Calculated properties

When Bi₆HfTe₂ (P3̄m1) is calculated with r2SCAN+rVV10, the bulk modulus is 28 GPa.
We ran DFT (r2SCAN) on MnZnCu₃S₅ (R3m) and found that its bulk modulus is 81 GPa.
We ran r2SCAN+U on Cu₂AsO₄ (P1̄) and found that its bulk modulus is 78 GPa.
We ran DFT (r2SCAN) on AlSI (P213) and found that its bulk modulus is 8 GPa.
We ran DFT (r2SCAN) on Ti2BS (P63/mmc) and found that its bulk modulus is 161 GPa.
We ran DFT (r2SCAN) on Gd₂AsO₂ (P1̄) and found that its bulk modulus is 73 GPa.
We ran r2SCAN+U on NiTe₂O₅ (P1̄) and found that its bulk modulus is 72 GPa.
When Co₂MgBi₂O₈ (C2/m) is calculated with r2SCAN+U, the bulk modulus is 112 GPa.
We ran DFT (r2SCAN) on AlY₂Li₃N₄ (P3̄m1) and found that its bulk modulus is 132 GPa.
We ran DFT (r2SCAN) on BS (P2/m) and found that its bulk modulus is 70 GPa. In experiments on BS (rhombohedral r-BS, R-3m), the bulk modulus is 42.2 GPa (powder, 300 K, synchrotron X-ray diffraction in diamond anvil cell).
When Bi₂Rb₃As₅ (P4₁) is calculated with r2SCAN+rVV10, the bulk modulus is 15 GPa.
When ordered CsHg₀.₇₅Zn₀.₂₅In₀.₅Al₀.₅Te₃ (C2) is calculated with DFT (r2SCAN), the bulk modulus is 21 GPa.
When MoTiLiO₄ (P4₁22) is calculated with r2SCAN+U, the bulk modulus is 109 GPa.
When Li₂TeO₃ (P1̄) is calculated with r2SCAN+D4, the bulk modulus is 25 GPa.
We ran DFT (r2SCAN) on TiSn3O8 (Pc) and found that its bulk modulus is 195 GPa.
When CdAu₂Pd₃ (P3̄m1) is calculated with DFT (r2SCAN), the bulk modulus is 153 GPa.
We ran r2SCAN+U on Zn3MnO4 (Pmn21) and found that its bulk modulus is 142 GPa.
We ran r2SCAN+D4 on ordered Hf₁.₅Ti₀.₅Te (P4mm) and found that its bulk modulus is 48 GPa.
We ran DFT (r2SCAN) on NbTi₃Hf₂N₆ (C2/m) and found that its bulk modulus is 284 GPa.
When Nb₃Mn₂CaO₉ (P3c1) is calculated with DFT (r2SCAN), the bulk modulus is 186 GPa.
We ran DFT (r2SCAN) on MgSc₂O (R3̄m) and found that its bulk modulus is 81 GPa.
We ran DFT (r2SCAN) on La2AuSi3 (P-6m2) and found that its bulk modulus is 90 GPa.
We ran DFT (r2SCAN) on half-Heusler BiPtSc and found that its bulk modulus is 110 GPa.
We ran r2SCAN+rVV10 on In4Bi3Sb (P4mm) and found that its bulk modulus is 36 GPa.
When ordered AlAs₀.₂₅P₀.₇₅ (Amm2) is calculated with r2SCAN+rVV10, the bulk modulus is 88 GPa.
When Hf₂YN₂ (R3̄m) is calculated with DFT (r2SCAN), the bulk modulus is 184 GPa.
When NH₄GaSiO₄ (Pna2₁) is calculated with DFT (r2SCAN), the bulk modulus is 47 GPa.
We ran DFT (r2SCAN) on IrSnO₄ (Cmmm) and found that its bulk modulus is 235 GPa.
We ran DFT (PBEsol) on Sc7As4Te3 (R-3m) and found that its bulk modulus is 83 GPa.
We ran r2SCAN+U on CrMn₃O₄ (Cmmm) and found that its bulk modulus is 148 GPa.
We ran DFT (r2SCAN) on BeSi₂S (R3m) and found that its bulk modulus is 86 GPa.
We ran r2SCAN+rVV10 on Sr2HgSbO6 (C2/m) and found that its bulk modulus is 108 GPa.